Computed values

With rev-vdW-DF2, we obtain for CdBaAsF (P4/nmm) (+3% [001] uniaxial strain) a mean atomic volume of 24.3 Å³ per atom.
With DFT-PBE, we obtain for zinc blende BSb a mean atomic volume of 18.5 Å³ per atom.
As measured, Pb (Fm-3m) at ambient pressure has a volume of 30.33 Å³/atom (diffraction). Calculations on Pb (Fd-3m) (1.5 GPa) with r²SCAN+rVV10 yield a mean atomic volume of 39.2 Å³ per atom.
With MACE-MPA-0+D3(BJ) (machine-learned potential), we obtain for BiLiO₃ (R-3c) a B0 of 114 GPa.
With r²SCAN+rVV10, we obtain for Pt2Co2SiTi3 (Pm) an average DOS within approximately ±0.2 eV of the Fermi level of 0.514 states/eV per atom.
Calculations on NbRuO₄ (I-4m2) with SCAN yield an average DOS within approximately ±0.2 eV of the Fermi level of 0.496 states/eV per atom.
With rev-vdW-DF2, we obtain for Pb2HfSnO6 (P4mm) (P4mm order with 67% unlike pairs) a ΔE relative to the I4mm configuration of 7.407 meV atom⁻¹.
Measurements on CeGa2 (P6/mmm) find a = 4.3, c = 4.31 Å (AlB2 type). Calculations on CeGa2 (P6/mmm) with DFT-PBEsol yield a density of 7.271 g/cm³, a ⟨dNN⟩ of 2.700 Å, a length of lattice vector a of 4.250 Å and an average distance from the Ce site to its 12 nearest neighbors of 3.191 Å.
With DFT-PBE, we obtain for NbZr₆GeO₁₆ (C2) an enthalpy of formation of -3.07 eV atom⁻¹.
Calculations on V₃HfO₈ (P-4m2) with SCAN yield a magnetic moment of 0.25 μB/atom.
With CHGNet 0.3.0 (machine-learned potential), we obtain for AlAs (+1% equibiaxial strain in (001), other strain components zero) a softest optical mode frequency at q = 0 (negative if unstable) of 216.9 cm-1.
Calculations on FeRu (Pm-3m) (+1% biaxial strain in the (001) plane) with DFT-r2SCAN yield an average DOS within approximately ±0.4 eV of the Fermi level of 0.926 states/eV per atom and a largest local spin magnetic moment μ_spin of 2.916 Bohr magnetons.
With PET-OMat-S (machine-learned potential), we obtain for PdNi3Si4 (Pm) (+0.5% uniaxial strain along [100]) a mean atomic volume of 12.9 Å³ per atom.
Calculations on ZnSiO₃ (Ibam) (+2% equibiaxial strain in (100), other strain components zero) with DFT-PBEsol yield a ⟨dNN⟩ of 1.711 Å, a minimum distance from Si to its nearest neighbors of 1.643 Å and a d_max from Si to its first coordination shell of 1.657 Å.
With optB88-vdW, we obtain for Sn₄SSe₂Te (Pm) an electron band mass of 0.40 mₑ.
When CrN (phase not stated) is measured, the ordered moment is 2.36 μB (for Cr, 4.2 K, low-temperature distorted phase, neutron diffraction). Calculations on CrN (I4/mmm) with DFT-PBEsol yield an average DOS within approximately ±0.4 eV of the Fermi level of 0.797 states/eV per atom and a largest local spin magnetic moment μ_spin of 2.132 Bohr magnetons.
With MACE-MPA-0 (machine-learned potential), we obtain for VLi₂Se₂ (P-4m2) a mean atomic volume of 21.4 Å³ per atom.
In experiments on WBi2O6 (Pca21), the formation enthalpy is -1441 kJ/mol (oxide-melt solution calorimetry). With DFT-r2SCAN, we obtain for WBi₂O₆ (Cmce) an enthalpy of formation of -1.84 eV atom⁻¹.
Calculations on Zr₂AlAgO₆ (Pmm2) (5 GPa) with HSE06@PBE yield a calculated band-gap energy of 3.15 eV.
Calculations on Ga₅Sb₄As (R3m) with PET-OMat-S (machine-learned potential) yield a B0 of 46 GPa.
With RPBE, we obtain for Ga₃As₂Sb (I-4m2) a mean atomic volume of 26.7 Å³ per atom.
Calculations on SnMgN₂ (P3m1) with DFT-PBEsol yield a density of 5.058 g/cm³, a ⟨dNN⟩ of 2.046 Å, a length of lattice vector a of 3.420 Å, a cell length c of 5.543 Å and a d_avg (Sn site to first-shell neighbours) of 1.994 Å.
With DFT-r2SCAN, we obtain for SnMnO₃ (R-3) (in the MnGeO₃ lattice) a magnetic moment of 0.00 μB/atom.
Calculations on SnO₂ (P4₂/mnm) (in the RuO₂ lattice) with DFT-PBE yield a ⟨dNN⟩ of 1.950 Å and an average distance from the Sn site to its 6 nearest neighbors of 1.982 Å.